DFT results

At the r²SCAN level, SnGeSi [P3m1] shows a lattice constant a of 4.165 Å and a lattice constant c of 10.25 Å.
At the GGA-PBE level, Cu₃BiS₃ [P2₁2₁2₁, no. 19] shows a lattice constant a of 6.888 Å, a lattice constant b of 7.720 Å and a lattice constant c of 10.40 Å. Experiment gives Cu3BiS3 (P212121) a = 6.716, b = 7.723, c = 10.395 Å (diffraction, on the paper's own axes).
At the GGA-PBEsol level, a Pt-for-Au substitution (PtAu) in RbAu [Pm3̄m, no. 221] (12.5% Pt) shows a lattice constant a of 4.002 Å, a mean distance from the doped site to its 8 nearest neighbours of 3.446 Å and a change in volume per atom of -1.992 %.
At the GGA-PBE level, Al₄As₃Sb [Cm, no. 8] shows a lattice constant a of 13.73 Å, a lattice constant b of 4.144 Å, a lattice constant c of 7.173 Å, a density of 3.756 g/cm³, a mean distance to the nearest neighbour of 2.504 Å and a β of the conventional cell of 100.1 °.
According to GGA-PBE, As substituting for P in AlP [I-4m2] (under -0.8% of biaxial strain in the (001) plane, 1 in 27) has a lattice constant a of 3.866 Å, a lattice constant c of 5.571 Å, a mean distance from the doped site to its 4 nearest neighbours of 2.442 Å and a change in volume per atom of 0.280 %.
At the GGA-PBE level, Te substituting for Se (site 4 of 5) in Cd6SSe5 [Cm] (1 in 15) shows a lattice constant a of 16.16 Å, a lattice constant b of 4.372 Å, a lattice constant c of 10.41 Å, a mean distance from the doped site to its 4 nearest neighbours of 2.824 Å and a change in volume per atom of 1.173 %.
According to GGA-PBEsol, Cd substituting for Mn in MnS [Fm-3m] (1 in 16) (remark: not the ground state) has a lattice constant a of 4.999 Å, a mean distance from the doped site to its 6 nearest neighbours of 2.595 Å and a change in volume per atom of 3.063 %.
According to r2SCAN+D3(BJ), a Te-for-Se substitution (TeSe) (site 1 of 5) in Hf₃Zr₂Se₁₀ [P3̄m1, no. 164] (1 in 30) has a lattice constant a of 3.772 Å, a lattice constant c of 31.12 Å, a mean distance from the doped site to its 3 nearest neighbours of 2.873 Å and a change in volume per atom of 0.900 %.
At the LDA level, InGa₃O₆ [R3, no. 146] shows a lattice constant a of 5.090 Å and a lattice constant c of 13.56 Å.
According to GGA-PBEsol, TiGeSi [C2/c] has a lattice constant a of 4.875 Å, a lattice constant b of 8.358 Å, a lattice constant c of 4.949 Å, a density of 5.617 g/cm³, a mean distance to the nearest neighbour of 2.563 Å and a β of the conventional cell of 119.4 °.
At the GGA-PBE level, a Zr-for-Hf substitution (ZrHf) in Hf₂S [P6₃/mmc, no. 194] (1 in 16) shows a lattice constant a of 3.387 Å, a lattice constant c of 11.79 Å, a mean distance from the doped site to its 3 nearest neighbours of 2.636 Å and a change in volume per atom of 0.304 %.
According to GGA-PBE, In₂Ga₃AlN₆ [Pm, no. 6] has a lattice constant a of 5.736 Å, a lattice constant b of 3.312 Å, a lattice constant c of 8.190 Å, a density of 5.868 g/cm³, a mean distance to the nearest neighbour of 1.978 Å and a mean distance from Al to its 4 nearest neighbours of 1.948 Å.
According to GGA-PBEsol, a Ga-for-C substitution (GaC) (site 2 of 4) in SnGe₇C₄ [Cm, no. 8] (12.5% Ga) has a lattice constant a of 13.62 Å, a lattice constant b of 3.510 Å, a lattice constant c of 8.724 Å, a mean distance from the doped site to its 4 nearest neighbours of 2.331 Å and a change in volume per atom of 4.857 %.
According to GGA-PBE, a P-for-O substitution (PO) in Ba₂LaSbO₆ [R3̄, no. 148] (1 in 24) has a lattice constant a of 6.233 Å, a lattice constant c of 15.34 Å, a mean distance from the doped site to its nearest neighbour of 2.382 Å and a change in volume per atom of 3.330 %.
At the GGA-PBEsol level, a Ru-for-Ta substitution (RuTa) in orthorhombic LaTaO₄ (1 in 4) shows a lattice constant a of 3.909 Å, a lattice constant b of 14.53 Å, a lattice constant c of 5.569 Å, a mean distance from the doped site to its 6 nearest neighbours of 1.950 Å and a change in volume per atom of -2.475 %.
According to r2SCAN+D3(BJ), a P-for-S substitution (PS) (site 3 of 3) in TaMoS₃Te [P3m1, no. 156] (1 in 12) has a lattice constant a of 3.345 Å, a lattice constant c of 12.55 Å, a mean distance from the doped site to its 3 nearest neighbours of 2.457 Å and a change in volume per atom of -0.088 %.